DFT results

Task: estimate the DFT-PBE result for the (11$\bar{2}$0) facet of MgZnO$_{2}$ (R3m, No. 160) (d$_{slab}$ = 4.9 Å).
Answer: calculated band gap 2.0 eV
When MgZnO2 (alloy, P63mc) is measured, the band gap is 4.5 eV (film).